First-principles data

1. ordered Si0.25Ge0.75O2 (Immm, #71), -3% biaxial strain in the (001) plane, other dimensions held: PBEsol+D3 effective mass of electrons 0.34 mₑ
2. CCd3Te (Pmmm, #47): GGA-PBE lattice parameter a 3.837 Å, lattice parameter c 7.081 Å, crystal density 6.682 g cm⁻³, average nearest-neighbor distance 2.451 Å
3. Ga2AlBN4 (Pm): SCAN effective mass of electrons 0.35 mₑ
4. Ba2PbHf3O9 (P4/mmm): GGA-PBEsol effective mass of electrons 0.89 mₑ
5. AuCu3O8 (Amm2), at 2 GPa: PBE+D3(BJ) N(E) within ~0.4 eV of E_F 0.574 states/eV per atom
6. CV (P-6m2, #187), -1% biaxial strain in the (0001) plane: GGA-PBE magnetic moment 0.28 μB/atom
7. ordered MoS0.5Se1.5 (Pmn21, #31), -2.4% biaxial strain in the (001) plane: r²SCAN+D3(BJ) distance from sulfur to the furthest atom in its first coordination sphere 2.390 Å, strain component in the direction normal to (001) 1.125 %
8. ordered Ge0.25Si0.75O2 (P-4, #81): GGA-PBE computed direct gap E_g,dir 5.226 eV
9. FeSi-type RuSi (P213, #198): GGA-PBEsol volume per atom 13.1 A^3/atom
10. YTaO4 (P-4m2): MACE-MPA-0 (machine-learned potential) lowest zone-center optical phonon frequency (negative if imaginary) -146.6 1/cm
11. SnGeSSe, sheet, +4% biaxial strain in its plane: HSEsol (remark: doubtful) EA 3.67 eV
12. MnSe (P63/mmc), +0.5% uniaxial strain along [0001]: r²SCAN lowest zone-center optical phonon frequency (negative if imaginary) 94.15 1/cm
13. NbSi5Ta2Ti2 (R3m, #160): PET-OMAD-S (machine-learned potential) isotropic shear modulus μ (Hill approximation) 45.53 GPa, polycrystalline Young's modulus (Hill) 123.2 GPa, elastic modulus C11 205.9 GPa, elastic modulus C12 89.18 GPa, elastic modulus C13 128.8 GPa, elastic modulus C33 156.5 GPa
14. ordered Sc0.5In0.5N (P-1, #2): GGA-PBE effective mass of electrons 0.16 mₑ
15. Mo2N3V (P-3m1, #164), at 1.5 GPa: GGA-PBEsol lattice parameter a 2.818 Å, lattice parameter c 8.141 Å, crystal density 8.448 g cm⁻³, average nearest-neighbor distance 2.097 Å, average nearest-neighbor distance at the 6-coordinate Mo site 2.160 Å
16. LaPt (Cmcm): GGA-PBEsol N(E) within ~0.2 eV of E_F 0.700 states/eV per atom, ⟨v_F⟩ 5.537 10⁵ m/s, direction-averaged ω_p 5.332 eV, orientationally averaged ρλ figure of merit 11.20 10⁻¹⁶ Ω m²
17. S5Sn4Zn (I4/mmm, #139): MACE-MPA-0 (machine-learned potential) (remark: without LO-TO splitting) maximum zone-center phonon frequency (no LO-TO splitting) 328 1/cm
18. Cd2SeTe (R3m), +1% biaxial strain in the (0001) plane: GGA-PBEsol lattice parameter a 4.495 Å, lattice parameter c 21.61 Å, crystal density 5.683 g cm⁻³, average nearest-neighbor distance 2.690 Å, shortest Cd nearest-neighbour distance 2.637 Å, distance from cadmium to the furthest atom in its first coordination sphere 2.813 Å
19. ISSb (P21/m, #11), -0.5% uniaxial strain along [100]: rev-vdW-DF2 axial stress under uniaxial loading (tensile positive) -0.127 GPa
20. CoNi3Si2 (P21/m, #11), +2.4% biaxial strain in the (001) plane: GGA-PBEsol distance from silicon to the furthest atom in its first coordination sphere 2.827 Å, strain component in the direction normal to (001) -2.049 %
21. Ca6BiSbN2 (Fm-3m): r²SCAN (remark: without LO-TO splitting) maximum zone-center phonon frequency (no LO-TO splitting) 423 1/cm
22. GaIn2N3 (Imm2, #44): GGA-PBEsol (remark: without LO-TO splitting) maximum zone-center phonon frequency (no LO-TO splitting) 614 1/cm
23. rutile O2Ti (P42/mnm, #136), -1% biaxial strain in the (001) plane: PET-OMat-S (machine-learned potential) (remark: without LO-TO splitting) maximum zone-center phonon frequency (no LO-TO splitting) 787 1/cm [measured: unstrained O2Ti (rutile, P42/mnm): highest zone-centre phonon 826 cm⁻¹ (B2g, highest Raman-active mode)]
24. Co3Ga8Lu3 (Immm, #71): GGA-PBE magnetic moment 0.00 μB/atom
25. Y3Fe2In7 (R-3m): GGA-PBE largest on-site spin moment 2.430 μ_B
26. Bi2Ge2Te5 (R3m, #160), +0.75% biaxial strain in the (0001) plane: rSCAN hole effective mass m_h* harmonically averaged over directions 0.543 mₑ
27. fcc Ni, spins ferromagnetic: DFT-LDA largest on-site spin moment 0.605 μ_B [measured: Ni (Fm-3m): ordered moment 0.62 μB (for Ni, neutron scattering)]
28. O3PbZr (Pnma, #62): SevenNet-0 (machine-learned potential) volume per atom 14.6 A^3/atom [measured: O3PbZr (Pbam): volume 14.25 Å³/atom (300 K, diffraction)]
29. NbO4Y (I-4m2, #119), +2.4% biaxial strain in the (100) plane: GGA-PBEsol ΔE vs. the undeformed cell 14.08 meV per atom, average in-plane stress (σ_xx + σ_yy)/2 (tensile > 0) 6.404 GPa
30. FeLi2Te2 (P-4m2, #115): PET-OMat-S (machine-learned potential) (remark: not the ground state) lowest zone-center optical phonon frequency (negative if imaginary) 68.24 1/cm
31. AuInO2 (R-3m, #166), on the lattice of AgInO2: GGA-PBEsol bulk elastic modulus 133 GPa
32. ordered Ge0.25Si0.75 (P3m1, #156), -2% biaxial strain in the (10-10) plane: GFN1-xTB (tight binding) (remark: without LO-TO splitting) maximum zone-center phonon frequency (no LO-TO splitting) 465 1/cm [measured: Ge0.25Si0.75 (diamond-type random alloy, Fd-3m): highest zone-centre phonon 502 cm⁻¹ (film, 300 K, Raman scattering)]